{"compound": "Hg2AuNbF6", "space_group": "Cm", "system": "no spin", "method": "vdW-DF3-opt2", "mean atomic volume [A^3/atom]": 18.6}
{"compound": "Na2LiCoF6", "space_group": "#87", "method": "r2SCAN+U", "mean atomic volume [A^3/atom]": 10.5}
{"compound": "Li2NiP2", "space_group": "Cmcm", "method": "r2SCAN+rVV10", "mean atomic volume [A^3/atom]": 17.3}
{"compound": "PbAl2O4 (lead aluminate)", "space_group": "#40", "method": "r2SCAN", "mean atomic volume [A^3/atom]": 14.1, "experiment": "volume = 14.14 Å³/atom (diffraction)"}
{"compound": "HfPtGe", "space_group": "Pnma", "method": "r2SCAN", "mean atomic volume [A^3/atom]": 16.8}
{"compound": "Cu2SiS3", "space_group": "#44", "method": "r2SCAN", "mean atomic volume [A^3/atom]": 17.4}
{"compound": "Na2RhH3", "space_group": "#71", "method": "r2SCAN+rVV10", "mean atomic volume [A^3/atom]": 11.4}
{"compound": "Li2LaIn", "space_group": "Fm-3m", "method": "r2SCAN", "mean atomic volume [A^3/atom]": 22.6}
{"compound": "MgZr3P4", "space_group": "#221", "method": "r2SCAN", "mean atomic volume [A^3/atom]": 18.7}
{"compound": "Sr2Hg2SeS3", "space_group": "#6", "method": "PBEsol", "mean atomic volume [A^3/atom]": 29.2}
{"compound": "IrTe3", "space_group": "#167", "method": "rev-vdW-DF2", "mean atomic volume [A^3/atom]": 25.1}
{"compound": "SrSb2SeF", "space_group": "#11", "method": "r2SCAN+rVV10", "mean atomic volume [A^3/atom]": 24.4}
{"compound": "Ca(IO3)(OH)", "space_group": "P1", "method": "r2SCAN", "mean atomic volume [A^3/atom]": 16.1}
{"compound": "ThBeSi", "space_group": "#129", "method": "r2SCAN+rVV10", "mean atomic volume [A^3/atom]": 18.7}
{"compound": "CaPdAlSi", "space_group": "#63", "method": "PBEsol", "mean atomic volume [A^3/atom]": 19.0}
{"compound": "Sr2Bi2IBr", "space_group": "#99", "method": "rev-vdW-DF2", "mean atomic volume [A^3/atom]": 33.7}
{"compound": "AgBa2PF2", "space_group": "#194", "method": "r2SCAN", "mean atomic volume [A^3/atom]": 23.1}
{"compound": "Zn3(BO3)As", "space_group": "#161", "method": "r2SCAN", "mean atomic volume [A^3/atom]": 13.5}
{"compound": "Li6Zn2O5", "space_group": "#12", "method": "r2SCAN+rVV10", "mean atomic volume [A^3/atom]": 9.6}
{"compound": "KAcO2", "space_group": "#166", "method": "HSE06", "mean atomic volume [A^3/atom]": 20.2}
{"compound": "LuYRh4", "space_group": "#216", "method": "r2SCAN+rVV10", "mean atomic volume [A^3/atom]": 17.1}
{"compound": "AcBiO2Se", "space_group": "#107", "method": "r2SCAN", "mean atomic volume [A^3/atom]": 20.7}
{"compound": "InPb2Sn2", "space_group": "I4/mmm", "method": "r2SCAN+rVV10", "mean atomic volume [A^3/atom]": 28.2}
{"compound": "KNaTeS2", "space_group": "Cmc21", "method": "r2SCAN", "mean atomic volume [A^3/atom]": 26.9}